We ran DFT-PBEsol on Ba2ThCu2Se5 (C2/m) and found that its polycrystalline transverse sound velocity is 1.985 km s⁻¹ and its Debye characteristic temperature from elastic data is 223.3 K. We ran DFT-HSE06 on chalcopyrite CuInS2 (I-42d) and found that its E_form is -0.64 eV atom⁻¹. In experiments on it, the formation enthalpy is -221.7 kJ/mol. We ran DFT-PBEsol on CaYAuSn (F-43m) and found that its near-Fermi-level density of states (DOS, window half-width ≈ 0.4 eV) is 0.428 states/eV per atom, its Hill-averaged shear modulus GH is 30.16 GPa, its polycrystalline Young's modulus (Hill) is 78.45 GPa, its elastic constant C11 is 97.07 GPa, its elastic constant C12 is 49.85 GPa and its elastic constant C44 is 35.52 GPa. We ran MACE-MPA-0 (machine-learned potential) on a cesium dopant on a barium site (site 1 of 2) in BaTiO3 (C2221) (1 out of 6) and found that its ΔE_sub is 4.52 eV. We ran DFT-PBEsol on a tantalum dopant on a vanadium site in ZrV2B2 (I4/mmm) (1 out of 10) and found that its near-Fermi-level density of states (DOS, window half-width ≈ 0.4 eV) is 0.509 states/eV per atom. When a neutral missing silver atom in SrAg2BiF8 (P-1) (simulation box of 36 atoms) is calculated with DFT-r2SCAN (remark: doubtful: the average over energy may be far from the value at the Fermi level itself, and can even change the other way), the near-Fermi-level density of states (DOS, window half-width ≈ 0.4 eV) is 0.406 states/eV per atom. We ran DFT-HSE06 on a cesium dopant on a potassium site in KNbO3 (Fd-3m) (1 out of 8) and found that its ΔE_sub is 0.59 eV. We ran PET-OMat-S (machine-learned potential) on Pd2Cu7Al2Sn (Imm2) and found that its bulk elastic modulus is 128 GPa. We ran r2SCAN+rVV10 on LaVNiP2 (I-4m2) and found that its net magnetization is 0.40 μB/atom. When BaSn2O3 (C2/c) is calculated with MACE-MPA-0 (machine-learned potential), the wavenumber of the lowest-lying optical phonon at the Brillouin zone centre (negative if imaginary) is 22.70 cm⁻¹. When a lead dopant on an indium site in Ni3In (P63/mmc) (1 out of 6) is calculated with DFT-PBEsol, the ΔE_sub is 0.73 eV. We ran HISS on a (110)-oriented film of Pd8Te (~12 Å thick, outermost Pd replaced by Ni) (remark: doubtful: this k-mesh is coarse for a metal) and found that its workfunction is 3.96 eV. We ran r2SCAN+rVV10 on a neutral interstitial hydrogen atom in Nb6Mo5Mn (Immm) (24-atom cell, chemical potentials of the pure elements) and found that its formation energy E_f is -0.22 eV. We ran DFT-PBEsol on neutral zinc on the germanium site in Mn6ZnGeN2 (P4/mmm) (simulation box of 40 atoms) and found that its near-Fermi-level density of states (DOS, window half-width ≈ 0.4 eV) is 0.808 states/eV per atom, its spin polarisation near the Fermi level is -14.61 %, its M_tot per cell is 25.47 μ_B and its maximum local spin moment is 1.295 μ_B. When Al3BP2As2 (R3m) is calculated with DD-r2SCANH, the calculated max. energy gap near EF is 1.575 eV and the calculated energy gap between occupied and unoccupied states is 1.575 eV. When a (11-20)-oriented rock-salt SnTe surface (4.4 Å thick layer) is calculated with DFT-PBEsol, the conduction band minimum below the vacuum level is 3.82 eV. In experiments on SnTe (cubic, Fm-3m), the electron affinity is 4.5 eV (298 K).